Simulation summary

seleninyl bromide (SeOBr2) in I-4, #82 was studied in r2SCAN+D4, where its volume per atom equals 29.4 Å³/atom.
Within DFT-r2SCAN, Cs5AuSn4 in I-4, #82 is found to have a volume per atom of 49.4 Å³/atom.
Within r2SCAN+rVV10, molybdenum ditelluride (MoTe2) in P31m, #157 is found to have a volume per atom of 26.0 Å³/atom. Measurements on MoTe2 (P63/mmc) find a volume of 24.96 Å³/atom (diffraction).
Within DFT-r2SCAN, LaOsIrSi in Cmcm, #63 is found to have a volume per atom of 19.1 Å³/atom.
Within DFT-r2SCAN, KBiCl2F6 in C2/m, #12 (no spin) is found to have a volume per atom of 19.5 Å³/atom.
Within r2SCAN+rVV10, NaAu3Tl2As2 in R3m, #160 is found to have a volume per atom of 24.0 Å³/atom.
Mn2Co3NiSi2 in P4_2/mcm, #132 was studied in DFT-r2SCAN, where its volume per atom equals 11.1 Å³/atom.
RbKIBr in Pmmn, #59 was studied in DFT-PBE, where its volume per atom equals 55.0 Å³/atom.
Within DFT-r2SCAN, Na2NiFeO4 in P2/c, #13 is found to have a volume per atom of 10.1 Å³/atom.
Within r2SCAN+rVV10, KEuPSe4 in P21/m is found to have a volume per atom of 28.4 Å³/atom. In the lab, it shows a volume of 29.30 Å³/atom (173 K, diffraction).
Within DFT-r2SCAN, Cs2MnF6 in Fm-3m is found to have a volume per atom of 19.9 Å³/atom.
Within r2SCAN+D4, dihafnium sulfide (Hf2S) in P6_3/mmc, #194 is found to have a volume per atom of 19.3 Å³/atom.
HfCo3 in P-4m2 was studied in DFT-r2SCAN, where its volume per atom equals 13.1 Å³/atom.
Within DFT-r2SCAN, Na3BaIO6 in C2 is found to have a volume per atom of 16.5 Å³/atom.
ytterbium nickel borocarbide (YbNi2B2C) in I4/mmm, #139 was studied in DFT-r2SCAN, where its volume per atom equals 10.6 Å³/atom.
Within r2SCAN+rVV10, CdHfS3 in R-3, #148 is found to have a volume per atom of 21.8 Å³/atom.
LaScOSe2 in Pnma was studied in r2SCAN+rVV10, where its volume per atom equals 21.6 Å³/atom.
Within DFT-r2SCAN, ThRhIn in Pnma, #62 is found to have a volume per atom of 22.6 Å³/atom.
dilithium molybdate (Li2MoO4) in R3, #146 was studied in DFT-PBE, where its volume per atom equals 18.1 Å³/atom. When Li2MoO4 (R-3) is measured, the volume is 13.49 Å³/atom (150 K, diffraction).
NiCN2 in P63/mmc was studied in DFT-r2SCAN, where its volume per atom equals 9.8 Å³/atom. Experiment gives it a volume of 9.98 Å³/atom (293 K, diffraction).
Within DFT-r2SCAN, NaLaSnS4 in P4_122, #91 is found to have a volume per atom of 26.9 Å³/atom.
Ca4FeO5 in R-3m was studied in r2SCAN+U+rVV10, where its volume per atom equals 12.8 Å³/atom.
Within DFT-r2SCAN, Li2CuCrO4 in Imma is found to have a volume per atom of 8.6 Å³/atom.
Cu2Fe4S7 in C2, #5 was studied in DFT-r2SCAN, where its volume per atom equals 19.1 Å³/atom.
Within DFT-r2SCAN, cesium perchlorate (CsClO4) in F-43m, #216 is found to have a volume per atom of 23.9 Å³/atom. In experiments on it, the volume is 21.01 Å³/atom (diffraction).
half-Heusler TiPdSn was studied in r2SCAN+rVV10, where its volume per atom equals 19.4 Å³/atom.
CaCo2Ni2B4 in P42mc (no spin) was studied in DFT-r2SCAN, where its volume per atom equals 9.6 Å³/atom.
Cs2KCl in P4/nmm, #129 was studied in DFT-PBE, where its volume per atom equals 83.5 Å³/atom.
Within DFT-r2SCAN, Rb2Sr(O2)2Ne in I-42d, #122 is found to have a volume per atom of 17.7 Å³/atom.
Within r2SCAN+rVV10, Rb2NiPdCl6 in Fm-3m, #225 is found to have a volume per atom of 23.2 Å³/atom.
MnFePd2Pt in I41/amd was studied in DFT-r2SCAN, where its volume per atom equals 14.4 Å³/atom.
KNiAs in P4/nmm, #129 was studied in DFT-r2SCAN, where its volume per atom equals 22.0 Å³/atom.